Computed values

[r²SCAN shifted to the HSE06 gap] CdAg2Tl2F6 (C2/m, no. 12): refractive index at 589 nm for light polarized along b = 1.86, n (λ = 589 nm, E at 43° to c) = 1.89, RI at 589 nm (vibration direction 10° from a) = 2.01
[r²SCAN+rVV10 shifted to the HSE06 gap] Ac2GeCl2 (P-3m1): n_⊥c (λ = 589 nm) = 2.66, refractive index n_c at 589 nm = 3.25
[r²SCAN shifted to the HSE06 gap] cerussite (lead carbonate): n_a(589 nm) = 1.84, refractive index at 589 nm for light polarized along b = 2.09, refractive index n_c at 589 nm = 2.09 [experiment: refractive index 2.08 (cerussite, at 589 nm, single listed value), refractive index 2.074 (along c, visible-light principal index beta)]
[r²SCAN shifted to the HSE06 gap] CsSbO3 (R-3): n_⊥c (λ = 589 nm) = 1.76, refractive index n_c at 589 nm = 1.75
[r²SCAN+rVV10 shifted to the HSE06 gap] LiRb2BS3 (C2, no. 5): RI at 589 nm (vibration direction 47° from a) = 1.82, refractive index at 589 nm for light polarized along b = 1.98, n (λ = 589 nm, E at 31° to c) = 2.01
[r²SCAN shifted to the HSE06 gap] TiCu4Se4 (I-42m, no. 121): n_⊥c (λ = 589 nm) = 3.60, refractive index n_c at 589 nm = 3.69
[r²SCAN+U shifted to the HSE06 gap] FeNa2TeO6 (R3, no. 146): n_⊥c (λ = 589 nm) = 2.03, refractive index n_c at 589 nm = 2.02
[r²SCAN shifted to the HSE06 gap] SnAg2BaS4 (I222, no. 23): n_a(589 nm) = 2.65, refractive index at 589 nm for light polarized along b = 2.64, refractive index n_c at 589 nm = 2.48
[r²SCAN+rVV10 shifted to the HSE06 gap] In2SbP (Cm): refractive index at 589 nm for light polarized along b = 3.76, refractive index n for 589 nm light polarised almost normal to the a–b plane = 4.03, RI at 589 nm (vibration direction 3° from a) = 4.15
[r²SCAN+rVV10 shifted to the HSE06 gap] C18H14N4O2 (P-1, no. 2): n (λ = 589 nm, E at 52° to c) = 1.62, RI at 589 nm (vibration direction 14° from a) = 1.95, n (λ = 589 nm, E at 41° to c) = 2.27
[r²SCAN+U shifted to the HSE06 gap] MoZrO4 (C2/m, no. 12): RI at 589 nm (vibration direction 12° from a) = 2.29, refractive index at 589 nm in a direction 34° from the b axis = 2.37, n (λ = 589 nm, E at 32° to c) = 2.60
[r²SCAN+rVV10 shifted to the HSE06 gap] Ba4As2S (I-42d, no. 122): n_⊥c (λ = 589 nm) = 3.25, refractive index n_c at 589 nm = 3.59
[r²SCAN+rVV10 shifted to the HSE06 gap] TlLiCsCl3 (P21/m, no. 11): RI at 589 nm (vibration direction 12° from a) = 1.72, refractive index at 589 nm for light polarized along b = 1.74, n (λ = 589 nm, E at 20° to c) = 1.75
[r²SCAN shifted to the HSE06 gap] CuMg2P2O8 (P-1, no. 2): n (λ = 589 nm, E at 17° to c) = 1.60, refractive index at 589 nm in a direction 23° from the b axis = 1.69, RI at 589 nm (vibration direction 29° from a) = 1.71
[r²SCAN+rVV10 shifted to the HSE06 gap] C8H16Cl2O2Pt (C2/c, no. 15): n (λ = 589 nm, E at 10° to c) = 1.69, refractive index at 589 nm for light polarized along b = 1.76, refractive index at 589 nm nearly normal to the bc plane = 1.82
[r²SCAN+rVV10 shifted to the HSE06 gap] cesium aluminum chloride (CsAlCl4) (Pnma, no. 62): n_a(589 nm) = 1.64, refractive index at 589 nm for light polarized along b = 1.63, refractive index n_c at 589 nm = 1.63
[r²SCAN shifted to the HSE06 gap] Sr2O2H2ICl (P3m1, no. 156): n_⊥c (λ = 589 nm) = 1.77, refractive index n_c at 589 nm = 1.79
[r²SCAN+rVV10 shifted to the HSE06 gap] C7H13EuN2O12 (P-1, no. 2): refractive index n for 589 nm light polarised normal to (001) = 1.56, RI at 589 nm (vibration direction 22° from a) = 1.72, refractive index at 589 nm in a direction 45° from the b axis = 1.79
[r²SCAN+rVV10 shifted to the HSE06 gap] C10H10O4 (P21/c, no. 14): RI at 589 nm (vibration direction 14° from a) = 1.61, refractive index at 589 nm for light polarized along b = 1.68, n (λ = 589 nm, E at 26° to c) = 1.77
[r²SCAN shifted to the HSE06 gap] NpScMg2N4 (P2/m, no. 10): RI at 589 nm (vibration direction 33° from a) = 2.56, n (λ = 589 nm, E at 15° to c) = 2.98, refractive index at 589 nm for light polarized along b = 3.48
[r²SCAN+U shifted to the HSE06 gap] CrAlRbF6 (Imma, no. 74): n_a(589 nm) = 1.44, refractive index at 589 nm for light polarized along b = 1.42, refractive index n_c at 589 nm = 1.42
[r²SCAN+rVV10 shifted to the HSE06 gap] (H3O)C2O2Cl2F·5H2O (P-1, no. 2): refractive index at 589 nm in a direction 41° from the b axis = 1.50, refractive index at 589 nm in a direction 53° from the b axis = 1.51, RI at 589 nm (vibration direction 19° from a) = 1.58
[r²SCAN shifted to the HSE06 gap] V2Eu3O8 (C2, no. 5): refractive index n for 589 nm light polarised normal to (001) = 1.09, n_a(589 nm) = 1.11, refractive index at 589 nm for light polarized along b = 1.25
[r²SCAN+U shifted to the HSE06 gap] MoTiInO6 (P42nm, no. 102): n_⊥c (λ = 589 nm) = 2.72, refractive index n_c at 589 nm = 2.77
[r²SCAN+rVV10 shifted to the HSE06 gap] Sr5P3H (P63/mcm): n_⊥c (λ = 589 nm) = 3.13, refractive index n_c at 589 nm = 3.27
[r²SCAN shifted to the HSE06 gap + spin-orbit coupling] BiTlBr4 (C2/c, no. 15): refractive index n for 589 nm light polarised almost normal to the a–b plane = 2.41, RI at 589 nm (vibration direction 6° from a) = 2.45, refractive index at 589 nm for light polarized along b = 2.56
[r²SCAN+rVV10 shifted to the HSE06 gap] EuCs2Cl4 (I4/mmm, no. 139): n_⊥c (λ = 589 nm) = 1.65, refractive index n_c at 589 nm = 1.62
[r²SCAN shifted to the HSE06 gap] ScCaBO4 (P21/m, no. 11): refractive index at 589 nm for light polarized along b = 1.85, RI at 589 nm (vibration direction 52° from a) = 1.88, n (λ = 589 nm, E at 34° to c) = 1.91
[r²SCAN shifted to the HSE06 gap] IrSbAs (P21/c): refractive index at 589 nm for light polarized along b = 4.79, n (λ = 589 nm, E at 20° to c) = 4.86, RI at 589 nm (vibration direction 44° from a) = 5.08
[r²SCAN+rVV10 shifted to the HSE06 gap] GdI3 (C2/m): refractive index n for 589 nm light polarised normal to (001) = 2.11, n_a(589 nm) = 2.15, refractive index at 589 nm for light polarized along b = 2.15
[r²SCAN shifted to the HSE06 gap] RbSO3F (Pnma, no. 62): n_a(589 nm) = 1.49, refractive index at 589 nm for light polarized along b = 1.51, refractive index n_c at 589 nm = 1.50
[r²SCAN shifted to the HSE06 gap] Li2MnSnS4 (Pc): refractive index n for 589 nm light polarised almost normal to the a–b plane = 2.22, refractive index at 589 nm for light polarized along b = 2.26, RI at 589 nm (vibration direction 5° from a) = 2.27